With RPBE, we obtain for In3P2As(11-20) surface (P3m1) (8.4 Å slab) a calculated minimum vertical band gap of 1.235 eV.
Calculations on GeC5Si2 (Cm) with HSE06@PBE yield a calculated minimum vertical band gap of 2.674 eV.
With r2SCAN, we obtain for a 2D sheet of ordered GeS0.25Se0.75 (Pmc21) (1 ML) a calculated minimum vertical band gap of 1.441 eV.
With HSE06@PBE, we obtain for Sb6SSe2Te6 (Cm) a calculated minimum vertical band gap of 0.467 eV.
Calculations on KAlF4(100) surface (I-4m2) (14.6 Å slab) with PBE+D3(BJ) yield a calculated minimum vertical band gap of 6.305 eV.
In the lab, Al0.40Ga0.60As (alloy, F-43m) shows a band gap of 1.92 eV (film, 296 K, band-edge photoluminescence peak energy, composition by AES). With LDA, we obtain for the (100) surface of Ga3Al2As5 (Imm2) (4.1 Å film) a calculated minimum vertical band gap of 1.706 eV.
Calculations on the (110) surface of CdZnTe2 (I-42d) (6.7 Å film) with HSE06 yield a calculated minimum vertical band gap of 2.500 eV.
Measurements on bulk SiO2 (P42/mnm) find an optical gap of 8.75 eV (single crystal, 290 K, optical absorption threshold). With HSE06@PBE, we obtain for the (110) face of stishovite (SiO2) (11.9 Å slab) a calculated minimum vertical band gap of 5.983 eV.
Measurements on bulk MoSe2 (2H, P63/mmc) find a smallest direct gap of 1.69 eV (single crystal, 77 K, A exciton series limit, E perpendicular to c, exciton absorption series). With rev-vdW-DF2, we obtain for a 2D sheet of 3R-MoSe2 (R3m) (2L) a calculated minimum vertical band gap of 1.445 eV.
With HSE06@PBE, we obtain for a 2D sheet of YLuCl6 (C2) (4L) a calculated minimum vertical band gap of 6.358 eV.
Experimentally, bulk CuGaSe2 (chalcopyrite, I-42d) has a band gap of 1.7 eV. With MS2, we obtain for the (110) surface of chalcopyrite CuGaSe2 (I-42d) (5.9 Å film) a calculated minimum vertical band gap of 0.975 eV.
Calculations on ordered K0.6Na0.4Cl (Immm) with PBEsol yield a calculated minimum vertical band gap of 4.926 eV.
In experiments on bulk ScN (rock-salt, Fm-3m), the smallest direct gap is 2.1 eV. With PBEsol, we obtain for cubic ScN(001) surface (4.5 Å slab) a calculated minimum vertical band gap of 0.369 eV.
Calculations on AgLiCl2 (R-3m) with PBEsol yield a calculated minimum vertical band gap of 2.891 eV.
As measured, LaGaO3 (Pnma) has a band gap of 4.4 eV. With PBEsol, we obtain for rhombohedral LaGaO3 (R-3c) a calculated minimum vertical band gap of 3.843 eV.
Calculations on ordered Ga0.75Al0.25As0.5P0.5(010) surface (Cm) (3.9 Å slab) with optB88-vdW yield a calculated minimum vertical band gap of 2.065 eV.
With HSE06@PBE, we obtain for ZrS2 (P63mc) a calculated minimum vertical band gap of 2.606 eV.
With HSE06@PBE, we obtain for the (010) surface of AlTaO4 (Pbcn) (11.3 Å film) a calculated minimum vertical band gap of 5.406 eV.
Calculations on BeZn2S2Se(010) surface (Imm2) (22.2 Å slab) with PBE0@PBE yield a calculated minimum vertical band gap of 4.427 eV.
Calculations on a (110)-oriented film of InAs (~9 Å thick, outermost As replaced by N) with PBE+D3(BJ) yield a calculated minimum vertical band gap of 0.164 eV.
Calculations on ordered AlP0.25As0.75(010) surface (Cm) (7.9 Å slab) with PBE0@PBE yield a calculated minimum vertical band gap of 3.149 eV.
With PBE, we obtain for LiNbO2(11-20) surface (P63/mmc) (5.8 Å slab) (remark: doubtful: the gap is so narrow that the bands may be crossed or inverted) a calculated minimum vertical band gap of 0.116 eV.
Calculations on a sheet of MoSSe (P-3m1) (5 layers) with PBE0@PBE yield a calculated minimum vertical band gap of 2.200 eV.
As measured, bulk MgTe (β, wurtzite, P63mc) has a band gap of 3.49 eV (direct). Calculations on wurtzite MgTe(10-10) surface (12.0 Å slab) with r2SCAN yield a calculated minimum vertical band gap of 3.003 eV.
Measurements on MgZn2O3 (alloy, P63mc) find a band gap of 3.99 eV (film, optical transmission). Calculations on MgZn2O3(010) surface (Imm2) (14.7 Å slab) with HSE06@PBE yield a calculated minimum vertical band gap of 3.257 eV.
When bulk In0.5Ga0.5P (alloy, F-43m) is measured, the band gap is 1.9 eV (295 K). Calculations on ordered In0.5Ga0.5P(11-20) surface (P3m1) (4.0 Å slab) with r2SCAN yield a calculated minimum vertical band gap of 2.267 eV.
As measured, LaLuO3 (perovskite, Pnma) has an optical gap of 5.6 eV. Calculations on LaLuO3 (P3m1) with HSE06@PBE yield a calculated minimum vertical band gap of 6.300 eV.
Calculations on the (11-20) surface of SrZrO2 (R3m) (5.5 Å film) with LDA yield a calculated minimum vertical band gap of 0.243 eV.
With HSE06, we obtain for GeBiSbSe4 (R3m) (remark: doubtful: the step to a band edge, which was taken from another method's bands, may not hold here) a calculated minimum vertical band gap of 0.196 eV.
With HSE06, we obtain for SnGeSi(001) surface (C2/m) (film thickness: 10.6 Å, termination: H) a calculated minimum vertical band gap of 1.605 eV.
With PBE0@PBE, we obtain for CaSO4(110) surface (F-43m) (9.0 Å slab) a calculated minimum vertical band gap of 6.558 eV.
With PBE+D3(BJ), we obtain for ordered Zr0.5Ti0.5NCl (P2/m) a calculated minimum vertical band gap of 1.635 eV.